Calculated properties

[AM05] barium aluminum tantalate (space group P4/mmm): theoretical band-gap energy = 0.90 eV
[hybrid DFT (HSE06)] PbSn5S6 (space group C2/m): theoretical band-gap energy = 0.00 eV
[HISS] TaAu (space group Cmme): theoretical band-gap energy = 0.00 eV
[HSEsol] NiB (space group Cmcm), +6.75% shear strain between [100] and [010]: theoretical band-gap energy = 0.00 eV; vs experimental value: unstrained NiB (Cmcm): band gap 0 eV (metallic, no gap)
[vdW-DF2] Sn2HfO4 (space group P42/mbc): theoretical band-gap energy = 2.08 eV
[vdW-DF-cx] Zn2Si2P2SbAs (space group C2): theoretical band-gap energy = 0.86 eV
[HSE12s] HfSnSe2Te2 (space group P-3m1), -1.2% uniaxial strain along [0001]: theoretical band-gap energy = 0.00 eV
[hybrid DFT (HSE06)] Pb4ZnS4Se (space group R3m): theoretical band-gap energy = 1.38 eV
[hybrid DFT (HSE06)] germanium-III, -1.5% biaxial strain in the (001) plane: theoretical band-gap energy = 1.03 eV
[hybrid DFT (HSE06)] SrMgO2 (space group I41/amd): theoretical band-gap energy = 4.89 eV
[DD-RSH-CAM] SrSiAs2 (space group I-42d): theoretical band-gap energy = 1.36 eV
[r2SCAN+D3(BJ)-ATM] CAsO3 (space group R-3m): theoretical band-gap energy = 1.59 eV
[HISS] Sr2SbSnP (space group P21/m), on the lattice of Sr2SbSnAs: theoretical band-gap energy = 0.92 eV
[DFT (PBEsol)] Ag10InSn (space group C2/m), +1.5% biaxial strain in the (001) plane: theoretical band-gap energy = 0.00 eV
[GW (G₀W₀@r2SCAN)] bismuth sulfoiodide (space group P3m1): theoretical band-gap energy = 2.64 eV; vs experimental value: BiSI (Pnma): optical gap 1.58 eV (light polarised E perpendicular to c)
[HSE06+D3(BJ)] tellurantimony (antimony telluride), +3.6% shear strain between [1-100] and [11-20] (remark: doubtful: the gap is so narrow that the bands may be crossed or inverted): theoretical band-gap energy = 0.06 eV; vs experimental value: unstrained Sb2Te3 (layered quintuple-layer structure, R-3m): band gap 0.2 eV (scanning tunneling spectroscopy)
[vdW-DF3-opt1] Pb2SeTe (space group Pmmn): theoretical band-gap energy = 0.46 eV; vs experimental value: PbSe0.5Te0.5 (alloy, Fm-3m): band gap 0.3 eV (300 K, optical gap)
[M05] CdAlPSe (space group R3m), on the lattice of ZnAlPSe: theoretical band-gap energy = 3.60 eV
[HISS] Ti4GeSiC2 (space group P-6m2): theoretical band-gap energy = 0.00 eV
[DD-r2SCANH] InGeCrF6 (space group P3): theoretical band-gap energy = 4.49 eV
[DD-RSH-CAM] silver aluminum sulfide (space group R3m): theoretical band-gap energy = 2.86 eV; vs experimental value: AgAlS2 (I-42d): band gap 3.13 eV (single crystal, room-temperature gap)
[GW (G₀W₀@PBEsol)] nitrous oxide (space group Pnma): theoretical band-gap energy = 10.68 eV
[r2SCAN+SOC] Lu3Ru2In (space group P4/mmm): theoretical band-gap energy = 0.00 eV
[DFT-LDA] cinnabar-type mercury selenide (space group P3121): theoretical band-gap energy = 0.99 eV; vs experimental value: HgSe (F-43m): band gap 0.0 eV (zero-gap material)